SevenNet-0 (machine-learned potential) gives tetragonal cupric oxide [P42/mmc] a Voigt–Reuss–Hill shear modulus of 13.22 GPa, a Young's modulus (Voigt–Reuss–Hill average) of 38.43 GPa, an elastic constant C11 of 165.9 GPa, an elastic constant C12 of 92.96 GPa, an elastic constant C13 of 123.0 GPa and an elastic constant C33 of 306.6 GPa. When CuO (C2/c) is measured, the shear modulus is 47 GPa (polycrystal, measured elastic data extrapolated to full density) and the Young's modulus is 125 GPa (polycrystal, measured elastic data extrapolated to full density). MACE-MPA-0 (machine-learned potential) predicts that monoclinic MgSr3Ba4Si4 [Pm] has a bulk modulus of 33 GPa. SevenNet-0 (machine-learned potential) gives the (100) surface of Pt7Ni4 [P-1] (13.6 Å film) a surface energy per unit area of 1.81 J/m2. hybrid DFT (HSE06) predicts that the point defect Cd(Cu) in monoclinic HgCuF5 [C2/m] (1 in every 4 substituted) (remark: doubtful: the moment doesn't fit the electron count, so bands are partly filled on this k-mesh) has a computed largest gap near EF of 1.688 eV, a computed ε(lowest unoccupied) − ε(highest occupied) of 0.000 eV, a total magnetic moment per cell of 1.751 μB and a maximum spin magnetic moment on a single atom of 1.177 μB. DFT (r2SCAN) gives monoclinic FeNbTa2Zr2 [C2/m] a near-Fermi-level density of states (DOS, window half-width ≈ 0.4 eV) of 0.799 states/eV per atom and a ΔH_mix relative to Zr2Nb3Fe (R-3m) and Zr2Ta3Fe (R-3m) of 0.664 meV/atom. vdW-DF gives the point defect Mn(Mg)⁰ in a sheet of MnMg2Cl6 (27 atoms per supercell) a conduction band minimum below the vacuum level of 4.47 eV. DFT-PBEsol predicts that MnFe4 [Fmmm] has a near-Fermi-level density of states (DOS, window half-width ≈ 0.2 eV) of 1.043 states/eV per atom, a spin polarization near the Fermi level of 43.61 % and a maximum spin magnetic moment on a single atom of 2.208 μB. hybrid DFT (HSE06) gives the (100) surface plane of tetragonal Zr4N5 [I4/m] (14.4-Å-thick slab) a near-Fermi-level density of states (DOS, window half-width ≈ 0.2 eV) of 0.142 states/eV per atom. PET-OMat-S (machine-learned potential) gives the point defect Ni(i)⁰ in tetragonal NiPd3Ca2As4 [P-4m2] (30-atom supercell, referenced to the pure elements) an energy of formation of 0.98 eV. PET-MAD-S 1.6 (machine-learned potential) gives CuAg3Pb2Te6 [P1] a shear sound speed (polycrystalline) of 1.085 km s⁻¹ and a Debye temperature ΘD from the average sound velocity of 113.7 K. r2SCAN+rVV10 predicts that anti-CdI2-type tantalum hemicarbide has a near-Fermi-level density of states (DOS, window half-width ≈ 0.4 eV) of 0.231 states/eV per atom. vdW-DF3-opt2 gives the (100) surface plane of tetragonal RhRuSrP2 [I-4m2] (7.9-Å-thick slab) an electron work function of 4.43 eV.